DFT results

rhombohedral platinum (Pt) (R3̄m) by optB88-vdW => mean atomic volume 16 Å^3/atom [lab value: Pt (Fm-3m): volume 15.08 Å³/atom (diffraction)]
orthorhombic AlRu₂Sc₂ (Immm), +0.8% biaxial strain in the (001) plane by PET-OMat-S (machine-learned potential) (remark: without LO-TO splitting) => top zone-centre optical mode 362 1/cm
hexagonal BCK (P6̄m2) by PET-OMat-S (machine-learned potential) => elastic modulus C44 36.41 GPa, ν_VRH 0.194, vL (polycrystal) 8.922 km/s, polycrystalline shear wave velocity 5.495 km/s, elastic-constant Debye temperature TD 795.3 K
CuPt-ordered In₀.₅Al₀.₅P by DFT-PBEsol => mean atomic volume 23 Å^3/atom